DFT results

formula & space group & system & theory & remark & result & measured \\
\hline
CdI2-type nickel dioxide & - & [0001] axis strained uniaxially by -3% & optB86b-vdW & doubtful: it relaxed to a cell whose proportions differ from the given one's by over 8% & effective mass of electrons 0.71 m₀ & - \\
ScV$_{2}$ & No. 191 & - & DFT-PBEsol & - & θ$_{D}$^el 387.7 K & - \\
BaAgAsS$_{4}$ & No. 82 & - & SevenNet-0 (machine-learned potential) & - & wavenumber of the lowest-lying optical phonon at the Brillouin zone centre (negative if imaginary) 14.81 cm-1 & - \\
ZrHf$_{2}$S & No. 63 & - & DFT-PBEsol & - & DOS within ~0.2 eV of E$_{F}$ 0.524 states/eV per atom; Voigt–Reuss–Hill shear modulus 64.40 GPa; VRH Young's modulus 167.0 GPa; ν$_{H}$ 0.297; polycrystalline longitudinal sound velocity 4.537 km s⁻¹; v$_{t}$ (polycrystal) 2.439 km s⁻¹ & - \\
C$_{4}$H$_{5}$NO$_{3}$ & No. 19 & external pressure of 4 GPa & MS1 & doubtful & effective mass of electrons 5.61 m₀ & - \\
NbSeSH & No. 160 & [11$\bar{2}$0] axis strained uniaxially by -1.5% & rVV10 & doubtful & effective mass of electrons 0.72 m₀ & - \\
hexagonal lithium peroxide & No. 194 & [1$\bar{1}$00] axis strained uniaxially by +1.5% & DFT-HSE06 & - & calculated VBM–CBM gap 4.6 eV & unstrained LiO (P63/mmc): optical gap = 3.0 eV (powder, 295 K, UV/Vis diffuse reflectance) \\
Fr$_{4}$K$_{2}$ICl$_{5}$ & No. 164 & - & DFT-HSE06 & - & calculated VBM–CBM gap 4.4 eV & - \\
PbCd$_{2}$HgSe$_{4}$ & No. 40 & - & DFT-r2SCAN & - & heat of formation -0.5 eV per atom & - \\
titanium triselenide & No. 63 & - & GFN1-xTB (tight binding) & - & atomic volume 19 Å³/atom & - \\
La$_{2}$Ni$_{2}$Au & No. 65 & ε$_{biax}$ = -1.6% in the (001) plane & MACE-MPA-0 (machine-learned potential) & - & atomic volume 22 Å³/atom & - \\
Mg$_{3}$ZnSeS$_{2}$Te & No. 5 & - & DFT-HSE06 & - & atomic volume 25 Å³/atom & - \\
Pb$_{2}$CdO$_{3}$ & No. 139 & - & vdW-DF-C09 & - & atomic volume 16 Å³/atom & - \\
In$_{2}$AlSe$_{4}$ & No. 82 & ε$_{biax}$ = +1.5% in the (001) plane & DFT-PBEsol & - & atomic volume 28 Å³/atom & - \\
Nb$_{2}$NiBi & No. 11 & ε$_{biax}$ = +1% in the (010) plane & v2-sregTM & - & DOS within ~0.2 eV of E$_{F}$ 0.839 states/eV per atom & - \\
Ni$_{3}$Pt$_{5}$Si$_{4}$ & No. 121 & I$\bar{4}$2m configuration, 75% heteroatomic pairs & DFT (LDA) & - & DOS within ~0.4 eV of E$_{F}$ 0.397 states/eV per atom & - \\